## PbSe (lead(II) selenide) (F-43m, #216)
PBE results
volume: 41.1 Å3/atom
experimental value: PbSe (Fm-3m): volume = 28.71 Å³/atom (diffraction)

## manganese mercury sulfide (MnHg2S3) (I-4m2, #119), (100)-plane biaxial strain: +1.5%, cell clamped out of plane
PBEsol results
maximum local spin moment: 3.859 μ_B
strain energy per atom: 4.270 meV per atom
average of the two in-plane principal stresses (tension taken as positive): 1.903 GPa

## ordered Al0.5In0.5P0.5As0.5 (R3m, #160), biaxially strained by +1.6% in the (11-20) plane
r2SCAN results
CBM effective mass: 0.10 m₀

## ordered W0.5Mo0.5S2, atomically thin sheet
r2SCAN+rVV10 results
calculated direct band gap: 1.833 eV